## BaCuO2 in Cmcm, No. 63, (010) surface plane
r2SCAN+U+rVV10 results
E_vac − E_VBM: 3.07 eV

## Pt2Si3 in P-6m2, No. 187
r2SCAN results
G-modulus: 45 GPa
modulus of elasticity: 123 GPa

## Ta2Ru3Cd2 in I4/mmm, No. 139
r2SCAN results
theoretical energy gap: 0.00 eV

## Li11GaMo6O24 in P1, No. 1
HSE06 results
formation energy from the elements: -2.11 eV/atom

## Bi2SeS2 in C2/m, No. 12
r2SCAN+D4 results
volume per atom: 28.1 Å3/atom

## Ta2C in P3m1
r2SCAN results
net magnetization: 0.00 Bohr magnetons per atom

## Ti8Pt8Ge4Si3Sb in I-4m2, No. 119
r2SCAN results
incompressibility: 167 GPa

## Sr6Zn3Ga2Sn2Se16 in I213, No. 199
a learned potential, on slabs that it relaxed and DFT didn't results
area-weighted surface energy of the Wulff shape (MLIP-relaxed slabs, no DFT relaxation): 0.60 J m⁻²
area fraction of the dominant facet family in the Wulff shape (MLIP-relaxed slabs, no DFT relaxation): 46 %
Wulff shape flatness (MLIP-relaxed slabs, no DFT relaxation): 1
elongation of the Wulff polyhedron based on surface slabs relaxed by a machine-learned force field instead of DFT: 1
ECS sphericity from MLFF-relaxed slabs without DFT relaxation: 0.95

## Y2Cu2O2(OH)SeS in R-3m, No. 166
r2SCAN+D4 results
G-modulus: 34 GPa
modulus of elasticity: 89 GPa

## Cu4Al3Te7 in C2, No. 5
r2SCAN results
G-modulus: 22 GPa
modulus of elasticity: 58 GPa

## La6FeTe8 in I-4, No. 82
r2SCAN+rVV10 results
formation energy from the elements: -1.66 eV/atom

## BeSiP2 in Cmmm, No. 65, hydrogen interstitial
r2SCAN results
binding energy of an extra hydrogen atom to the host lattice: -1.57 eV
excess volume of the cell with one added H atom over the pristine cell: 4.4 Å3
change in total cell magnetisation on addition of one hydrogen atom: 0.00 μB

## Ac2MgHfTe6 in P21/c
a fit to the RPA's screening (on r2SCAN's bands) results
screening parameter μ: 1.22 Å⁻¹

## Cd2SiS4 in Fddd, No. 70
r2SCAN results
formation energy from the elements: -0.73 eV/atom

## BeS in Cc, No. 9
r2SCAN results
formation energy with respect to competing phases: 73 meV/atom

## Dy3Rh4Ge13 in Pm-3n, No. 223, (110) surface plane
r2SCAN results
work function Φ: 4.14 eV

## Li4TeO5 in P-1, No. 2
r2SCAN results
theoretical energy gap: 3.78 eV

## KLaCo3Ge3 in P4/nmm
PBEsol results
G-modulus: 17 GPa
modulus of elasticity: 43 GPa

## Na2GeSiS4 in Pmn21, No. 31
HSE06 results
formation energy from the elements: -0.86 eV/atom

## MoO3 in Cmcm, No. 63, (210) surface plane
r2SCAN results
surface energy σ: 0.30 J m⁻²

## Zr5Tl4C4 in P-3m1
r2SCAN results
volume per atom: 18.6 Å3/atom

## Mg3ZnS4 in I-42m
HSEsol results
theoretical energy gap: 4.12 eV

## Ni3Ga2GeSi3 in P3m1, No. 156, (10-12) surface plane, without spin polarization
r2SCAN results
surface energy σ: 1.24 J m⁻²

## kesterite Ag2CdSnS4
DD-r2SCANH with spin-orbit coupling results
theoretical energy gap: 1.69 eV

## ZnV2O6 in Cmce, No. 64
DD-RSH-CAM with spin-orbit coupling results
theoretical energy gap: 5.06 eV
experiment: ZnV2O6 (C2/m): band gap = 2.09 eV (powder, diffuse reflectance)

## ScIrZn in Cmcm
r2SCAN results
mass per unit volume: 10.02 g/cm³
formation energy with respect to competing phases: 64 meV/atom
cohesion energy: 4.96 eV/atom
electronic density of states at the Fermi level N(E_F): 0.53 per eV per atom

## PbSnTe2 in R-3m, No. 166
r2SCAN+rVV10 results
G-modulus: 30 GPa
modulus of elasticity: 73 GPa

## ZrTe3 in P-3m1, No. 164
r2SCAN+rVV10 results
formation energy from the elements: -0.74 eV/atom

## CsB2C4N in P3, No. 143
r2SCAN+rVV10 results
theoretical energy gap: 0.00 eV

## HgSn3Se7 in R-3, No. 148
r2SCAN+rVV10 results
average surface energy of the equilibrium crystal shape: 0.29 J m⁻²
largest {hkl} Wulff area fraction: 50 %
Wulff shape flatness: 2.66
elongation ratio of the Wulff shape: 1
sphericity Ψ of the equilibrium particle shape: 0.79
formation energy of a 5 nm nanoparticle: -0.318 eV/atom

## Gd2O3 in R-3m, No. 166
r2SCAN, with faces that a learned potential relaxed and DFT didn't results
formation energy of a 5 nm nanoparticle from MLIP-relaxed slabs (no DFT relaxation): -3.495 eV/atom

## Al8NbMo3N16H8 in P-3m1, No. 164
r2SCAN results
formation energy from the elements: -0.97 eV/atom